DFT results

Task: estimate the DFT-PBEsol result for In7N2P3As2 in Cm (-0.5% (010) biaxial strain).
Answer: cell parameter a 13.20 angstrom, b lattice parameter 4.031 angstrom, lattice constant c 11.88 angstrom, crystallographic density D_x 5.664 g/cm3, mean distance to the closest neighbouring atom 2.381 angstrom and shortest center-to-vertex distance in the As coordination polyhedron 2.578 angstrom

Q: What does PBE+D3(BJ) give for TaMo3S8 in Imm2 (+1% [010] uniaxial strain)?
A: The cell parameter a is 3.190 angstrom, the b lattice parameter is 24.13 angstrom, the lattice constant c is 5.528 angstrom, the crystallographic density D_x is 5.661 g/cm3, the mean distance to the closest neighbouring atom is 2.411 angstrom and the shortest center-to-vertex distance in the Mo coordination polyhedron is 2.407 angstrom.

Q: What does DFT (r2SCAN) give for Hf2ZrRuN4 in Pmmm (+0.8% biaxial strain in the (001) plane)?
A: The cell parameter a is 3.238 angstrom, the b lattice parameter is 4.572 angstrom, the lattice constant c is 6.154 angstrom, the crystallographic density D_x is 11.03 g/cm3, the mean distance to the closest neighbouring atom is 2.219 angstrom and the shortest center-to-vertex distance in the Zr coordination polyhedron is 2.252 angstrom.

Task: estimate the DFT-PBE result for ordered PtSi0.5Ge0.5 in Pmc21 (+0.75% [100] uniaxial strain).
Answer: cell parameter a 3.712 angstrom, b lattice parameter 6.094 angstrom, lattice constant c 5.728 angstrom, crystallographic density D_x 12.58 g/cm3, mean distance to the closest neighbouring atom 2.456 angstrom and shortest center-to-vertex distance in the Si coordination polyhedron 2.413 angstrom

Task: estimate the DFT-PBEsol result for Pb4C3Ge in Amm2 (-1% [001] uniaxial strain).
Answer: cell parameter a 3.850 angstrom, b lattice parameter 7.983 angstrom, lattice constant c 11.19 angstrom, crystallographic density D_x 9.056 g/cm3, mean distance to the closest neighbouring atom 2.352 angstrom and shortest center-to-vertex distance in the Ge coordination polyhedron 2.594 angstrom

Task: estimate the PBE+U result for MgEu2Ga2 in P4/mbm.
Answer: cell parameter a 7.627 angstrom and lattice constant c 4.816 angstrom

Q: What does DFT (r2SCAN) give for tetragonal Cu2HgI4?
A: The cell parameter a is 6.086 angstrom, the lattice constant c is 12.62 angstrom, the crystallographic density D_x is 5.936 g/cm3 and the mean distance to the closest neighbouring atom is 2.647 angstrom.
In experiments on it, a = 6.092, c = 12.243 Å (diffraction) and the density is 6.009 g/cm³.

Task: estimate the PBE+D3(BJ) result for B2NP in P-6m2 (at a pressure of 4.5 GPa).
Answer: cell parameter a 2.891 angstrom, lattice constant c 6.040 angstrom, crystallographic density D_x 2.529 g/cm3, mean distance to the closest neighbouring atom 1.669 angstrom, shortest center-to-vertex distance in the B coordination polyhedron 1.669 angstrom and longest B–X distance (X = first-shell neighbor) 1.669 angstrom